formula; symmetry; case; lab value; functional; remark; result
rhombohedral Ba2 O6 Ru1 Sc1; R-3m; in the unit cell of Ba2LaRuO6; unstrained Ba2 O6 Ru1 Sc1 (Fm-3m): ordered moment 2.04 μB (for Ru, 3 K, neutron powder diffraction); r2SCAN; doubtful: differences from other cells or methods may come from unequal k-meshes, smearings or other settings; largest spin moment on one atom 1.662 μB
monoclinic ordered In0.5Al0.5S0.5Se0.5; Pm; -; -; PET-MAD-S 1.6+D3(BJ) (machine-learned potential); -; bulk modulus 33 GPa
trigonal Ge1 Si2; P3m1; +2.4% strain along [0001], no Poisson relaxation; -; HSEsol; -; theoretical smallest direct gap 1.942 eV
CsRb2AuC4N4; Cc; -; -; r2SCAN; -; volume 23.4 Å³/atom
anti-CdI2-type Ti2O; P-3m1; -; -; LDA; without LO-TO splitting; highest zone-center phonon frequency 525 cm-1
cubic Co4 Mn1 Sc1; F-43m; -; -; HSE06; -; volume 13.6 Å³/atom
orthorhombic As1 Bi1 Sb2 Y4; Cmmm; -; -; PET-MAD-S 1.6 (machine-learned potential); -; "transverse speed of sound in a polycrystal 2.404 km/s; elastic Debye temperature 258.6 K"
cubic Ga1 Li1 Pd1 Ti1; F-43m; -; -; r2SCAN; -; volume 14.2 Å³/atom